Simulation summary

As measured, bulk InSb (F-43m) has a band gap of 0.16 eV. Calculations on a (110)-oriented surface of zincblende InSb (13.8-Å-thick slab) with vdW-DF-C09 yield a theoretical min. direct gap of 0.488 eV. Calculations on sulvanite-type Cu3TaS4 [P-43m] with DFT (PBEsol) yield a formation energy of -0.63 eV atom⁻¹. Calculations on NbTaLi2O6 [R-3, rhombohedral] with MACE-MPA-0 (machine-learned potential) yield a volume per atom of 11.0 Å3/atom. Calculations on Cu3Au-type PtNi3 with r2SCAN+rVV10 yield a degree of spin polarisation around EF of -70.55 %, a maximum atom-resolved spin moment of 0.899 μ_B and a mixing energy relative to Pt and Ni in the Fm-3m structure of -86.44 meV per atom. With PBEsol+D3(BJ), we obtain for Sr [Fm-3m, cubic] a density of states within about 0.4 eV of the Fermi energy of 1.227 states/eV per atom. Calculations on a (001)-oriented surface of NbGaO4 [C2/m, monoclinic] (12.6-Å-thick slab) with HSE06@PBE yield a theoretical bandgap of 5.35 eV. Calculations on ordered Sc0.8In0.2N [C2/m, monoclinic] with MACE-MPA-0 (machine-learned potential) yield a volume per atom of 11.7 Å3/atom. Calculations on Ga2AlAs3 [Imm2] with vdW-DF-cx yield a theoretical min. direct gap of 0.586 eV.